Calculated properties

crystal; space group; case; experimental value; functional; result
KAgZnS2; I-4m2; -; -; r2SCAN; magnetic moment per atom 0.00 μ_B/atom
beta-Ga2Se3; Cc; -; band gap = 1.98 eV (β, 300 K, electrical); r2SCAN; minimum direct band gap in r2SCAN (starting point of the model) 1.45 eV
perovskite CaPdH3; Pm-3m; -; -; r2SCAN; "density ρ 4.91 g/cm3; formation energy ΔE_cp relative to the most competing phases -43 meV/atom; D(E_F) 0.12 per eV per atom"
C1 Si1; P-6m2; -; C1 Si1 (phase not stated): formation enthalpy = -15 kcal/mol (298 K); r2SCAN+rVV10; formation energy per atom -0.27 eV/atom
Li1 Se1 Tl1; P4/nmm; -; -; r2SCAN; cell volume per atom 24.4 Å³/atom
La1 O2 Rb1; R-3m; -; -; derived from G0W0 from r2SCAN; calculated G0W0 band gap 5.44 eV
GaTeCl; Pnnm; -; -; HSE06+D3; formation energy per atom -0.83 eV/atom
Br6 Cl2 Mg3 Sn1; P-3m1; -; -; r2SCAN+rVV10; calculated bandgap 3.10 eV
Bi1 Cl1 Te1; P63mc; -; -; r2SCAN+rVV10; cell volume per atom 33.0 Å³/atom
As2 Pd1 Ra1; Cmcm; -; -; anisotropic Eliashberg theory in PBEsol; anisotropic Eliashberg T_c 0.9 K
wurtzite InN; -; -; band gap = 0.7 eV (wurtzite, 298 K, approximate), density = 6.81 g/cm³ (298 K); HSE06; "calculated minimum direct band gap 0.71 eV; density ρ 6.92 g/cm3; formation energy ΔE_cp relative to the most competing phases 74 meV/atom"
double perovskite Ba2YSbO6; Fm-3m; -; -; PBEsol; formation energy per atom -2.77 eV/atom
Ba1 Li1 O4 P1; P31c; -; -; r2SCAN; formation energy per atom -2.93 eV/atom
Cu1 Ge1 La3 O7; P63; -; -; r2SCAN; "optical dielectric constant 4.55; frequency of the lowest Γ-point optical mode 63 1/cm; frequency of the highest optical mode at the Γ point (LO–TO splitting included) 779 1/cm; mean infrared-active phonon frequency 128 1/cm"
SrBeF4; Pna21; temperature: 300; -; Boltzmann equation in PET-MAD, on a structure that the potential relaxed and DFT didn't; "fractional contribution of the wave-like channel to κ_ph at T = 300 K from the BTE using a machine-learning potential (MLP) 48 %; τ_4ph⁻¹/τ_tot⁻¹ for heat-carrying phonons at T = 300 K (machine-learned potential, Boltzmann equation) 10 %; MFP below which phonons contribute 50% of κ_lat at 300 K (ML potential, BTE) 3.7 nm"
B1 Li1; R-3m; -; -; r2SCAN; formation energy per atom -0.20 eV/atom
YPdCu4; F-43m; -; -; isotropic Eliashberg theory in PBEsol; superconducting T_c within the isotropic approximation to Eliashberg theory 0.0 K
CuS; P-6m2; -; CuS (hexagonal, P63/mmc): formation enthalpy = -53 kJ/mol; PBEsol; formation energy per atom -0.23 eV/atom
Ag1 Ga1 Se4 Si1; P1; -; Ag1 Ga1 Se4 Si1 (orthorhombic): band gap = 2.42 eV (100 K); r2SCAN; calculated bandgap 2.04 eV
Ga2 In1 Lu1 O6; P-1; -; -; r2SCAN; "density ρ 6.89 g/cm3; formation energy ΔE_cp relative to the most competing phases 41 meV/atom; cohesive energy of the solid 5.40 eV/atom"
Ge2 Sb2 Se3 Te2; P-3m1; -; Ge2 Sb2 Se3 Te2 (alloy, R-3m): band gap = 0.7 eV (film, FTIR reflectance and ellipsometry); vdW-DF-cx; calculated bandgap 0.00 eV
O1 Te1 Zr1; P4/nmm; -; -; r2SCAN with independent particles and r2SCAN's gap, at long wavelengths; "long-wavelength birefringence in the independent-particle approximation 0.651; n(0) (IPA) 3.26"
Al4 Ca1 O7; C2/c; -; volume = 12.40 Å³/atom (diffraction); r2SCAN+rVV10; cell volume per atom 12.3 Å³/atom
Hg2Sn3S8; R-3m; -; -; r2SCAN+rVV10; cell volume per atom 23.3 Å³/atom